Computed values

MgHg5S6 (C222); DFT-PBEsol (remark: doubtful); volume 25 Å³ per atom
tetragonal iron trigallide (P42/mnm), -0.75% uniaxial deformation along [100]; DFT-HSE06; volume 15 Å³ per atom [experiment: unstrained FeGa3 (P42/mnm): volume = 16.07 Å³/atom (diffraction)]
tetragonal TaCoGe2 (P4/nmm); DFT (LDA); volume 14 Å³ per atom
monoclinic CuNbO3 (C2/m), +1% uniaxial deformation along [001]; DFT-r2SCAN; volume 14 Å³ per atom [experiment: unstrained CuNbO3 (C2/m): volume = 13.54 Å³/atom (diffraction)]
trigonal ordered Cd0.75Zn0.25S0.25Se0.75 (P3m1); Stillinger-Weber (force field); volume 26 Å³ per atom
InGa3N2As2 (P3m1); SCAN+rVV10; volume 18 Å³ per atom
monoclinic ordered RhI2.5Br0.5 (Cm); rev-vdW-DF2; volume 33 Å³ per atom
NaLuTe2 (P63/mmc); DFT-PBEsol; volume 30 Å³ per atom
TiVMoN3 (P3m1); DFT (LDA); volume 9 Å³ per atom
rhombohedral Ba6Mn2N6O (R-3); DFT-PBEsol; volume 20 Å³ per atom
CO2 (P42/mnm); HSE06+D3 (remark: doubtful: two programs disagree under rVV10); volume 15 Å³ per atom [experiment: CO2 (Pa-3): volume = 14.82 Å³/atom (150 K, diffraction)]
SnMg5Se4Te2 (P3m1); LC-ωPBE; volume 30 Å³ per atom
monoclinic ordered MgCu2Si0.5Ge0.5S3Se (Cm), external pressure of 5 GPa; DFT-r2SCAN; volume 19 Å³ per atom
CuV2O6 (P-1); DFT-r2SCAN; volume 12 Å³ per atom
orthorhombic YInPt2O7 (Imma); DFT-r2SCAN; volume 12 Å³ per atom
trigonal Sn5S7 (P-3m1), -1.6% biaxial strain parallel to (0001); r2SCAN+rVV10; volume 23 Å³ per atom